DFT results

Compound & Symmetry & System & Functional & Remark & Calculated lowest direct band-gap energy E_dir [eV] & measured \\
\hline
CuAu-ordered AlInAs2 & P-4m2 & +2.4% biaxial strain in the (001) plane, other dimensions held & HSE06@PBE & - & 1.091 & - \\
AuSbO2 & P3m1 & - & PBE0 & - & 2.990 & - \\
As₂Se₃ & - & isolated sheet & PBEsol & - & 1.622 & - \\
SnSiO₄ & I4̄ & biaxially strained by +1% in the (110) plane & HSE06@PBE & - & 5.316 & - \\
MoW₃Se₆Te₂ & Pmm2 & shear strain of +3.6% between the [010] and [001] directions & GW (G₀W₀@PBE) & - & 1.124 & - \\
PtZnO₃ & Cmcm & under an applied pressure of 4 GPa & r²SCAN & - & 1.811 & - \\
TiZrO₄ & P4̄m2 & under an applied pressure of 2.5 GPa & PBEsol & - & 2.430 & TiZrO4 (alloy, Pbcn) at ambient pressure: band gap 3.65 eV (diffuse reflectance at room temperature) \\
SnTiSrBaO₆ & F4̄3m & biaxially strained by -4.5% in the (001) plane & HSE06+D3(BJ)-ATM & - & 5.187 & - \\
RbLiS & P63/mmc & - & r²SCANh & - & 3.659 & - \\
Sn₂Fe₆Hf₃C & P3̄m1 & - & r²SCAN & doubtful: the gap is so narrow that the bands may be crossed or inverted & 0.103 & - \\
thortveitite-type Mg₂As₂O₇ & - & +1% uniaxial deformation along [100] & r²SCAN & - & 4.149 & - \\
Be₃Cd₃SSe₅ & P3m1 & biaxially strained by -4.5% in the (0001) plane & PBEsol+D3 & - & 0.359 & - \\
AlBN2 & P3m1 & at 4 GPa & PBE+SOC & - & 5.185 & - \\
Sn₂ZnMgO₆ & R3 & biaxially strained by +1.2% in the (0001) plane & HSE06@PBE & - & 3.750 & - \\
GeSc2Se2Te2 & I-4m2 & +1.6% biaxial strain in the (001) plane, other dimensions held & PBEsol & doubtful: the gap is so narrow that the bands may be crossed or inverted & 0.276 & - \\
TiSiO4 & F-43m & on the lattice of GeSiO4 & PBE & - & 4.742 & - \\